{"compound": "trigonal ordered Cd₀.₂₅Hg₀.₂₅Zn₀.₅S", "space_group": "P3m1", "method": "PBE", "calculated E_g [eV]": 0.6}
{"compound": "SiO2", "space_group": "Ima2", "method": "HSE06@PBE", "calculated E_g [eV]": 7.4, "measured": "SiO2 (quartz, P3121): band gap = 9.0 eV (approximate)"}
{"compound": "tetragonal ordered Cs₀.₅K₀.₅Br₀.₅I₀.₅", "space_group": "P4mm", "system": "+2% biaxial strain in the (100) plane", "method": "GW (G₀W₀@PBE)", "calculated E_g [eV]": 6.1}
{"compound": "MnPtF6", "space_group": "R-3", "method": "PBE", "remark": "not the ground state; doubtful", "calculated E_g [eV]": 0.7}
{"compound": "Li3Cu5O4", "space_group": "C2", "system": "on the lattice of In3Cu5O4", "method": "PBEsol+U+D3(BJ)", "remark": "doubtful: a control may not isolate what it is meant to, or may not be quite as described", "calculated E_g [eV]": 1.5}
{"compound": "monoclinic TaNb₂VO₁₀", "space_group": "Pm", "system": "-2.25% biaxial strain in the (001) plane", "method": "SCAN", "calculated E_g [eV]": 1.9}
{"compound": "hexagonal BN", "system": "+1% uniaxial strain along [11-20]", "method": "rev-vdW-DF2", "calculated E_g [eV]": 3.5, "measured": "unstrained BN (hexagonal, P63/mmc): band gap = 5.97 eV (bulk)"}
{"compound": "orthorhombic CaSn₂O₅", "space_group": "Cmcm", "method": "PBE", "calculated E_g [eV]": 1.6}
{"compound": "monoclinic ordered RbAgSi₀.₅Ge₀.₅O₃", "space_group": "C2", "system": "on the lattice of K2Ag2SiGeO6", "method": "HSE06", "calculated E_g [eV]": 2.9}
{"compound": "Se", "space_group": "Pmma", "system": "+3% biaxial strain in the (001) plane", "method": "PBE+D3(BJ)", "remark": "doubtful: it relaxed to a cell whose proportions differ from the given one's by over 8%", "calculated E_g [eV]": 0.0, "measured": "unstrained Se (trigonal): band gap = 1.8 eV (300 K, direct)"}
{"compound": "In2PSb", "space_group": "P3m1", "system": "+1% biaxial strain in the (0001) plane", "method": "LDA", "calculated E_g [eV]": 0.0}
{"compound": "Ga2AlAs2Sb", "space_group": "Cm", "system": "-2.25% uniaxial strain along [001]", "method": "HSE06", "calculated E_g [eV]": 1.3}
{"compound": "monoclinic ordered InTe₀.₅S₀.₅", "space_group": "P2/m", "method": "HSE06@PBE", "calculated E_g [eV]": 0.8}
{"compound": "rhombohedral WCu₅", "space_group": "R3̄c", "method": "LDA", "calculated E_g [eV]": 0.0}
{"compound": "IrNiSi2", "space_group": "Pmn21", "system": "-1.5% biaxial strain in the (001) plane", "method": "PBE", "calculated E_g [eV]": 0.0}
{"compound": "Li6NBr3", "space_group": "C2/m", "method": "HSE06@PBE", "calculated E_g [eV]": 3.4}
{"compound": "trigonal WSnS₄", "space_group": "P3m1", "method": "rSCAN", "calculated E_g [eV]": 0.0}
{"compound": "tetragonal VSi₅C₆", "space_group": "P4̄m2", "system": "+1.5% uniaxial strain along [001]", "method": "AM05", "calculated E_g [eV]": 0.0}
{"compound": "monoclinic RuMn₃N", "space_group": "C2", "method": "r2SCAN+rVV10", "remark": "not the ground state", "calculated E_g [eV]": 0.0}
{"compound": "orthorhombic BeVMn", "space_group": "Ama2", "method": "LDA", "calculated E_g [eV]": 0.0}
{"compound": "HgPNI2", "space_group": "Amm2", "system": "at 1 GPa", "method": "HSE06@PBE", "calculated E_g [eV]": 1.8}
{"compound": "LiV2O4", "space_group": "Fd-3m", "system": "started as Imma", "method": "r2SCAN", "calculated E_g [eV]": 0.0}
{"compound": "monoclinic Mg₂SiMoO₇", "space_group": "Cm", "method": "HSE06", "calculated E_g [eV]": 4.0}
{"compound": "cubic LaAlO3", "space_group": "Pm-3m", "method": "PBEsol", "calculated E_g [eV]": 3.4, "measured": "LaAlO3 (R-3c): band gap = 5.6 eV (single crystal, optical measurement)"}
{"compound": "orthorhombic ScPb₂TaO₆", "space_group": "Amm2", "method": "TPSS", "calculated E_g [eV]": 2.8}
{"compound": "cubic CdGa₂S₄", "space_group": "Fd3̄m", "method": "HSE06@PBE", "calculated E_g [eV]": 2.3, "measured": "CdGa2S4 (I-4): band gap = 3.44 eV (single crystal, photoelectric measurements)"}
{"compound": "rhombohedral ordered PbS₀.₇₅Se₀.₂₅", "space_group": "R3̄m", "system": "-3% biaxial strain in the (0001) plane", "method": "PBE0", "calculated E_g [eV]": 0.6}
{"compound": "monoclinic ordered In₀.₂₅Ga₀.₅Al₀.₂₅P", "space_group": "Pm", "system": "+1% biaxial strain in the (010) plane", "method": "GLLB-SC", "calculated E_g [eV]": 1.8}
{"compound": "Heusler TaRu2Al", "space_group": "Fm-3m", "system": "at 15 GPa", "method": "WC", "calculated E_g [eV]": 0.0}
{"compound": "AlIn2Ga3N6", "space_group": "Cm", "method": "HSE06@PBE", "calculated E_g [eV]": 2.1}
{"compound": "SnGeS2", "space_group": "Pmn21", "system": "+4.5% shear strain between [001] and [010]", "method": "HSE06@PBE", "calculated E_g [eV]": 1.1}
{"compound": "rhombohedral Au₅Ga", "space_group": "R32", "method": "PW91", "calculated E_g [eV]": 0.0}